First-principles data

Calculations on Li<sub>2</sub>TiSe<sub>3</sub> in Imm2 with MS2 yield an E<sub>form</sub> of -1.15 eV/atom. With MACE-MPA-0 (machine-learned potential), we obtain for CaMg<sub>2</sub>Cd<sub>3</sub> in P4/mmm an E<sub>form</sub> of -0.20 eV/atom. With BEEF-vdW, we obtain for Au<sub>2</sub>CdSiTe<sub>4</sub> in I-42m an E<sub>form</sub> of -0.10 eV/atom. With PBEsol, we obtain for TaVSi<sub>2</sub>P<sub>2</sub> in P4mm an E<sub>form</sub> of -0.66 eV/atom. With r2SCAN+rVV10, we obtain for ScHfZnIn in P4mm an E<sub>form</sub> of -0.35 eV/atom. Calculations on zinc-blende BP in F-43m with PET-OMat-S (machine-learned potential) yield an E<sub>form</sub> of -0.42 eV/atom. Experiment gives it a formation enthalpy of -115 kJ/mol (give or take 0.024, from β-rhombohedral boron and white phosphorus, at 298 K, by fluorine combustion calorimetry). Calculations on MgSc2SiN4 in I-42m with MACE-MPA-0 (machine-learned potential) yield an E<sub>form</sub> of -1.36 eV/atom. Calculations on ordered Cu<sub>3</sub>Te<sub>1.5</sub>Se<sub>0.5</sub> in R3 with r2SCAN yield an E<sub>form</sub> of -0.06 eV/atom. Calculations on ordered In<sub>0.25</sub>Al<sub>0.75</sub>P<sub>0.75</sub>As<sub>0.25</sub> in P3m1 with r2SCAN yield an E<sub>form</sub> of -0.60 eV/atom. Calculations on Sc<sub>2</sub>ZrN<sub>2</sub> in R-3m with vdW-DF3-opt2 yield an E<sub>form</sub> of -1.72 eV/atom. Calculations on In<sub>2</sub>GaBSb<sub>2</sub>P<sub>2</sub> in Pmm2 with AM05 (remark: doubtful: it includes the strain energy of another functional's geometry) yield an E<sub>form</sub> of 0.10 eV/atom. Calculations on Pd<sub>2</sub>AgSn<sub>2</sub> in P-3m1 with SOGGA yield an E<sub>form</sub> of -0.43 eV/atom. Calculations on Ca<sub>2</sub>AuSn in P4/mmm with PBEsol yield an E<sub>form</sub> of -0.74 eV/atom. With WC, we obtain for W2V3C5 in P-6m2 (remark: doubtful: it includes the strain energy of another functional's geometry) an E<sub>form</sub> of -0.22 eV/atom. With LDA, we obtain for Sn<sub>5</sub>Ge<sub>4</sub>Pb<sub>3</sub> in Cm an E<sub>form</sub> of 0.15 eV/atom. With PET-OMAD-S (machine-learned potential), we obtain for BeZn<sub>2</sub>STe<sub>2</sub> in P6<sub>3</sub>mc an E<sub>form</sub> of -0.50 eV/atom.